Computed values

| compound | symmetry | system | functional | remark | result | experimental value |
|---|---|---|---|---|---|---|
| DyLuCu2O4(10-14) surface | R-3m | against: GaAs | HSE06, as a correction to r²SCAN+rVV10 | 4f levels left out | ionization energy I from DFT-HSE06 5.36 eV; electron affinity (EA) from the HSE06 hybrid functional 1.40 eV | - |
| TlGaCl6(001) surface | P21212 | - | HSE06, with the vacuum from r²SCAN+rVV10 | - | ionization energy I from DFT-HSE06 9.15 eV; HSE06 electron affinity of the most stable surface 7.05 eV | - |
| LiAsTeO6 | P-31c | (0001) surface | HSE06, as a correction to r²SCAN+rVV10 | - | ionization energy I from DFT-HSE06 8.76 eV | - |
| Ni2VRe2AsO14(0001) surface | P-31c | - | HSE06, as a correction to r²SCAN+U+rVV10 | - | ionization energy I from DFT-HSE06 9.85 eV; HSE06 electron affinity of the most stable surface 7.53 eV | - |
| Zn2SnGeN4(010) surface | Pmn21 | - | HSE06, as a correction to r²SCAN+rVV10 | - | ionization energy I from DFT-HSE06 6.08 eV; HSE06 electron affinity of the most stable surface 4.11 eV | - |
| Rb3Rh2I9(01-12) surface | R-3c | - | HSE06, as a correction to r²SCAN+rVV10 | about 0.7 eV less on a face of like energy | ionization energy I from DFT-HSE06 6.26 eV; electron affinity (EA) from the HSE06 hybrid functional 4.34 eV | - |
| MoTe5O18(001) surface | P21 | - | HSE06, as a correction to r²SCAN+rVV10 | - | ionization energy I from DFT-HSE06 10.48 eV; HSE06 electron affinity of the most stable surface 7.46 eV | - |
| CaTa2O6 | Pbcn | (010) surface, against: InP | HSE06, as a correction to r²SCAN | about 0.6 eV less on a face of like energy | ionization energy I from DFT-HSE06 8.80 eV; electron affinity (EA) from the HSE06 hybrid functional 2.78 eV | - |
| LuMgAlO4(101) surface | Pnma | against: GaN | HSE06, as a correction to r²SCAN | - | ionization energy I from DFT-HSE06 7.39 eV; electron affinity (EA) from the HSE06 hybrid functional 1.87 eV | - |
| Zn3TeO4F4(010) surface | P2/c | - | HSE06, as a correction to r²SCAN+rVV10 | about 0.3 eV more on a face of like energy | ionization energy I from DFT-HSE06 8.85 eV; electron affinity (EA) from the HSE06 hybrid functional 5.37 eV | - |
| scheelite-type scandium orthovanadate(001) surface | I41/a | - | HSE06, as a correction to r²SCAN+rVV10 | - | ionization energy I from DFT-HSE06 8.78 eV; HSE06 electron affinity of the most stable surface 4.81 eV | - |
| rutile TiO2 | P42/mnm | (110) surface | HSE06, with the vacuum from r²SCAN+rVV10 | - | ionization energy I from DFT-HSE06 8.31 eV; HSE06 electron affinity of the most stable surface 4.92 eV | ionisation energy 8.2 eV ((110) face); TiO2 (rutile, P42/mnm): electron affinity 3.9 eV (approximate) |
| Li2SiSe3(100) surface | Cmc21 | against: water | HSE06, as a correction to r²SCAN+rVV10 | - | ionization energy I from DFT-HSE06 6.21 eV; electron affinity (EA) from the HSE06 hybrid functional 2.93 eV | - |
| stannous iodide (SnI2) | P-3m1 | (0001) facet | HSE06, with the vacuum from r²SCAN+rVV10 | - | ionization energy I from DFT-HSE06 5.78 eV; HSE06 electron affinity of the most stable surface 3.60 eV | SnI2 (C2/m): ionisation energy 5.64 eV (film, UPS) |
| Na2BaBi3TcO13 | P-3 | (11-20) surface | HSE06, as a correction to r²SCAN+rVV10 | - | ionization energy I from DFT-HSE06 8.51 eV; electron affinity (EA) from the HSE06 hybrid functional 5.83 eV | - |
| CsBe2Al2SbTe4(001) surface | P-421m | - | HSE06, as a correction to r²SCAN+rVV10 | - | ionization energy I from DFT-HSE06 1.32 eV; HSE06 electron affinity of the most stable surface -0.62 eV | - |